YRh2Si2 (I4/mmm): calculated and measured properties

### Lattice constant a
| source | value | notes |
|---|---|---|
| expt. | 4.018 Å | powder, X-ray diffraction |
| PBEsol | 4.013 Å | calculated |
| r²SCAN | 4.043 Å | calculated |

### Lattice constant c
| source | value | notes |
|---|---|---|
| expt. | 9.897 Å | powder, X-ray diffraction |
| r²SCAN | 9.948 Å | calculated |
| PBEsol | 9.917 Å | calculated |